Calculated properties

compound & symmetry & case & functional & remark & result & observed \\
\hline
an isolated pair of neutral Sr and Ba atoms & - & lowest electronic state found, spin-unrestricted & scalar-relativistic r2SCAN & spin-contaminated, so the true ground state's may differ & number of spin-up minus spin-down electrons with the atoms 3.25 Å apart 2; number of spin-up minus spin-down electrons with the atoms 3.5 Å apart 2; number of spin-up minus spin-down electrons with the atoms 3.75 Å apart 0.00 & - \\
elementary step CN* → C* + N* on NiSi(111) (Ni/Si-terminated) & - & - & rev-vdW-DF2 & - & stretched C-N bond length in the TS geometry (bond breaking) 2.06 Å; imaginary frequency of the transition state (magnitude, rigid slab) 325 cm-1; net Bader charge of the adsorbate at the transition state -3.24 e; ZPE(TS) − ZPE(reactant state) -0.04 eV & - \\
TiN(111), with a full layer of O in the places of the next N, and H on one O in three & - & C atom (in C5H9N2, which has no bond to the surface; bonded to H and 2 N) of reacted 1,3-dimethylimidazol-2-ylidene (turned into C5H9N2 (with H from the slab, with no bond to the surface)), coverage 1.08 per nm² & RPBE ΔSCF on r2SCAN+rVV10 geometries & its lab check passed, but had no case like this; an idealized termination; other products may be lower; a charge-transfer final state, so the main line may lie higher & C 1s core-level binding energy relative to EF (calibrated against one experimental peak) 286.79 eV & - \\
4H-SiC & P63mc & Ti on Si's site next to interstitial H, 4H polytype, charge -1, Cs symmetry, local vibrational mode: the 3rd highest of 3 & PBEsol at r2SCAN's lattice & - & harmonic vibrational wavenumber 1225 cm-1 & - \\
aqueous Si(OSiH3)2(OCH3)-OSiH3 & - & before any attack on the bond shown by the dash & B3LYP-D4/C-PCM & - & Si–O distance to the leaving group 1.622 Å & - \\
In-Ga-Zn oxide (amorphous, 1:2:1 metal atomic ratio) & - & O atom (bonded to 3 In and 1 Ga at 1.85 to 2.53 Å), pristine structure from quench run 2 & HSE06 on r2SCAN geometries & such values missed their lab check; a learned potential made the glass; the sign means little, as η is near 1 & NQCC C_Q for ¹⁷O 4.01 MHz & - \\
SiHCl* → SiH* + Cl* on Mo(321) & - & - & r2SCAN+rVV10//rev-vdW-DF2 & the same calculation in rev-vdW-DF2 missed its lab check & Ea from the adsorbed reactant 0.06 eV & - \\
zincblende GeSi & F-43m, No. 216 & Mn_Ge, ordered host lattice, charge-neutral defect, N↑ − N↓ = 3 & PBEsol (partly with r2SCAN force constants) + T-matrix and Boltzmann transport & the same calculation in r2SCAN missed its lab check; leaves out scattering by the defect's spin or reorientation; rough, as its electronic state depends on the k-points; the real, disordered material conducts heat much less well & lattice thermal conductivity at 300 K for a defect concentration of 1 × 10¹⁷ cm⁻³ 106 W/mK; lattice thermal conductivity at 300 K for a defect concentration of 1 × 10¹⁸ cm⁻³ 92.8 W/mK; phonon contribution to the thermal conductivity at 300 K with 1 × 10¹⁹ defects per cm³ 60.7 W/mK; lattice thermal conductivity at 300 K for a defect concentration of 1 × 10²⁰ cm⁻³ 25.3 W/mK; lattice thermal conductivity κL (300 K, 1e21 defects/cm³) 7.49 W/mK & - \\
solution-phase reaction H3PO4 + Si(OH)3(CH2SiH3) → SiH3(CH3) + Si(OH)3(OP(O)(OH)2) with water as the solvent & - & solutes in molecular (undissociated) form, 1 M in pure water, implicit solvation only & PBE0-D3(BJ)/SMD//B3LYP-D4 & checked against only a few measurements & reaction free energy at 25 °C -83.2 kJ mol⁻¹ & - \\
gaseous Sc(vinyl)Cl2 & - & name: dichloro(vinyl)scandium & CCSD(T)//ωB97X-D3(BJ) & not checked against measurements & ionisation energy (vertical) 10.27 eV; IE_ad (rearranged cation structure) 9.18 eV; EA_v 0.79 eV; adiabatic electron affinity (AEA) for forming the rearranged anion 1.13 eV; anion vertical detachment energy (after anion rearrangement) 1.57 eV & - \\
Re2Al intermetallic & I4/mmm, No. 139 & V_Al & LAK + defect scattering theory & not checked against measurements; may not be converged with the cell's size & direction-averaged residual resistivity per atomic percent in the dilute limit 16.8 μΩ cm per at.% & - \\
monoclinic Ga2O3 & - & O_i, charge -1, spin 1/2, about Ci symmetry, nucleus: Ga with 4 O at 1.83 to 1.91 Å, 4.58 Å from the atom with the most spin, mean of 2 alike & HSE & this charge is never the stable one; the isotropic part lacks core polarization & isotropic hf interaction constant a of ⁶⁹Ga -5.96 MHz; anisotropic part (A∥ − a_iso)/2 of the ⁶⁹Ga hyperfine interaction 0.40 MHz & - \\
OH-terminated α-quartz SiO2(0001) with 9.7 OH nm⁻² as geminal silanols & - & Cl atom (in Cl3Hf; bonded to Hf; one of 3 alike) of the adsorbed product of the step O-H* + HfCl4 → O-HfCl3* + HCl, coverage = 0.70/nm2 & r2SCAN ΔSCF on r2SCAN+rVV10 geometries & its lab check passed, but had no case like this; the product may have lower forms & Cl 2p3/2 XPS binding energy referred to the vacuum level of the surface before adsorption and calibrated to a single measured peak 204.82 eV & - \\
La3HfBi5 intermetallic & P63/mcm, No. 193 & - & r²SCAN & without dispersion, so weakly bound layers or chains may lie too far apart & cell parameter a 9.855 Å; c-axis length 6.576 Å & a = 9.751, c = 6.509 Å (293 K, diffraction) \\
Nb & Im-3m, No. 229 & substitutional vanadium impurity & RPBE & it's magnetic in only some functionals & μ_V of the defect atom (local, > 0 if aligned with the cell moment) 0.00 μB & - \\
bare Si(100), with buckled dimers (p(2×2)) versus amorphous Si3N4 with 4.3 NH2 and 4.3 NH per nm² & - & initial uptake of SiH4 with no inhibitor, precursor pressure at the surface 10 Pa & transition-state theory on HSE06-D3(BJ)//r2SCAN+rVV10 (no better than guessing on published processes) & r2SCAN+rVV10 missed its lab check on sticking probabilities; first steps on ideal surfaces, not a film's selectivity; one patch of a glass that a learned potential made; the slab has a lower form; this approach missed its lab check on selectivity; uptake on Si3N4 may be too low & log10 of the ratio of the uptake rate on bare Si to that on Si3N4 at 400 °C 10.3; log10 of the ratio of the uptake rate on bare Si to that on Si3N4 at 500 °C 9.1; log10 of the ratio of the uptake rate on bare Si to that on Si3N4 at 600 °C 7.3 & - \\
reaction HCl + Ge(OH)3(OSiH3) → SiH3(OH) + GeCl(OH)3 in aqueous solution & - & solutes in molecular (undissociated) form, 1 M in pure water, implicit solvation only & PBE0-D3(BJ)/SMD//B3LYP-D4 & checked against only a few measurements & reaction free energy at 25 °C -31.1 kJ mol⁻¹ & - \\
In-Ga-O in the amorphous phase (In:Ga at. ratio 1:5) & - & random atom, defectless & HSE06 ΔSCF on r2SCAN geometries & not checked against measurements; a learned potential made the glass & site-averaged Ga 2p CLS (4 sites, site BE minus mean Ga BE in the defect-free film) -0.03 eV; lowest of 4 site-resolved gallium 2p binding-energy shifts, with the gallium mean in the defect-free film taken as zero -0.53 eV; shift in Ga 2p core-electron binding energy (ΔCEBE) from the Ga average of the film without defects, maximum of 4 sites 0.30 eV; 1σ spread of the Ga 2p core-level binding-energy shift over 4 sites 0.36 eV; site-averaged In 3d CLS (4 sites, site BE minus mean In BE in the defect-free film) 0.09 eV; lowest of 4 site-resolved indium 3d binding-energy shifts, with the indium mean in the defect-free film taken as zero -0.39 eV & - \\
RuSi (ruthenium silicide) & Pm-3m, No. 221 & B_i, ground-state configuration, B adjacent to 2 Si and 4 Ru & r²SCAN & - & partial charge on boron from Bader analysis -1.45 e; Bader atomic volume of boron 9.2 Å3 & - \\
gas-phase reaction MgCl(OEt) → MgCl + OEt & - & - & PBE0-D3(BJ) & not checked against measurements & bond strength as the dissociation enthalpy at T = 298 K 361.8 kJ mol⁻¹; ΔrS(298 K, 1 bar) 158 J/(mol K) & - \\
GaP (gallium phosphide) & P63mc, No. 186 & glide on (0001) with slip vector 1/3[1-100], glide-set slip & r²SCAN & - & slip vector magnitude 2.218 Å & - \\
α-Al2O3 & R-3c, No. 167 & N_O, charge-state-specific ground-state geometry & HSE & the supercell may bias an open shell's anisotropy; not checked against measurements & strain derivative of the formation energy in charge state 0 under tensile biaxial strain in the (001) plane -61 meV/%; rate of change of the formation energy with uniaxial-stress tensile strain along [100], q = 0, lowest value over orientations -43 meV/%; highest slope of formation energy vs. tensile strain among defect orientations, uniaxial stress along [100], charge 0 -11 meV/% & - \\
5-layer stack of WS2 in AbA BcB CaC BcB CbC stacking & - & stacking notation starts at the bottom, capitals mark anions & optB86b-vdW & not checked against measurements & mean electrostatic potential at the atomic positions in layer 2 referenced to that in layer 1 (bottom layer counted first) -49.6 mV; mean electrostatic potential at the atomic positions in layer 3 referenced to that in layer 2 (bottom layer counted first) -56.7 mV; mean electrostatic potential at the atomic positions in layer 4 referenced to that in layer 3 (bottom layer counted first) 56.0 mV; mean electrostatic potential at the atomic positions in layer 5 referenced to that in layer 4 (bottom layer counted first) -7.4 mV & - \\
W5Si3 (tungsten silicide) & I4/mcm, No. 140 & random distribution of W on the Si sublattice, Si-site fraction 17%, overall site fraction 6.2/100 & GGA-PBEsol & - & rms displacement u_rms of atoms from their lattice sites 0.12 Å; largest principal strain against the perfect crystal at equal volume (in any cell, uncertain by up to 2 points) 0.5 % & - \\
bare W(110) & - & reaction Hf(NMe2)4 → C8H23HfN4* + H* (by C-H scission; Hf(NMe2)4 = tetrakis(dimethylamido)hafnium) at a full inhibitor layer of bis(dimethylamino)dimethylsilane (bound by SiMe2(NMe2)2 → SiC4H12N* + C2H6N*; 1.3 per nm²), 1.48 nm² cell, gas at 10 Pa & transition-state theory on r2SCAN+rVV10 & not checked against measurements; an unconfirmed saddle; the inhibitors move aside, over an unknown barrier; with estimated vibrations & Arrhenius Ea of the reaction from the adsorbed state at 250 °C 1.36 eV; log10 A (s⁻¹), reaction from the adsorbed state, 250 °C 8.5; log10 of the surface reaction rate constant relative to the adsorbed state, k in s⁻¹, T = 250 °C -4.6; base-10 logarithm of the reverse rate coefficient in s⁻¹ at 250 °C 7.2; log10 of the reaction probability per impingement at T = 250 °C -17.3 & - \\
the gas-phase ion-pair formation e⁻ + SiPh(OMe)2 → Si(OMe)2⁺ + Ph⁻ + e⁻ & - & - & B2GP-PLYP-D3(BJ)//ωB97X-D3(BJ) & not checked against measurements & thermodynamic threshold (T = 0 K) 9.57 eV & - \\
gaseous MoCl5(NMe3) & - & name: pentachloro(trimethylamine)molybdenum & ωB97M-V//ωB97X-D3(BJ) & - & cation total energy change from the neutral's equilibrium geometry to its own (a weakly bound complex of fragments) -0.65 eV; anion energy change on optimisation from the neutral molecule's geometry -0.34 eV & - \\
melt-quenched amorphous InGaZnO4 (quench rate 3 K/ps) & - & O atom (bonded to 1 Ga and 3 Zn; 2.08 Å from the defect) at interstitial H (charge -1; as a hydroxyl; nearest metals Ga at 2.4 Å, Ga at 2.5 Å, Zn at 2.5 Å, Ga at 2.8 Å and In at 2.8 Å) & LAK on r2SCAN geometries & such values missed their lab check; a learned potential made the glass; the structure isn't a minimum in HSE06; metals trap two of the electrons, and in HSE06 such forms are almost never as stable as charge +1; includes a lasting rearrangement of the glass & NQCC C_Q for ¹⁷O -2.37 MHz & - \\
wurtzite GaN containing 25 at.% indium relative to total cations & - & zero stress, one Ga36In12N48 special quasirandom structure (SQS), single-domain & DFT-LDA & not checked against measurements & second-order elastic constant C11 320 GPa; second-order elastic constant C12 132 GPa; second-order elastic constant C13 102 GPa; second-order elastic constant C33 351 GPa; second-order elastic constant C44 81 GPa & - \\
one Bi atom on a free-standing 1H-WS2 sheet with an isolated W vacancy & - & - & RPBE on r2SCAN+rVV10 geometries & not checked against measurements; a trap on the path costs more to leave; leaving the opening costs more & out-of-plane migration barrier through the layer from the landing site 1.59 eV & - \\
thermal ALD of Ir on Ir(211) from IrCp(CO)2, then O2 & - & doses: 10 Pa for 2 s then 100 Pa for 10 s, with 5 s purges & a mean-field microkinetic model on optB88-vdW//rev-vdW-DF2 (worse than guessing on published processes) & this model missed its lab check; every site acts as a step edge in the model; the precursor already loosens a ligand as it lands; the model has no sink for the precursor's carbon, so any that stays limits growth; near this end, the cycles swing, perhaps falsely, and their mean is taken & onset temperature of the ALD window in a scan from 50 to 400 °C 250 °C & - \\
bare monoclinic HfO2(-111) & - & one impact of a neutral 5 eV F atom, incident along the normal, aimed at a point 0.1 Å from the highest Hf atom, on a line that passes 1.69 Å from O at the top and 0.10 Å from Hf 0.9 Å below the top, slab at 0 K & r2SCAN molecular dynamics & not checked against measurements; the total energy wasn't well conserved; one trajectory, not a mean & E_kin(reflected F) 1.42 eV; fraction of incident energy retained by the reflected F 28.4 % & - \\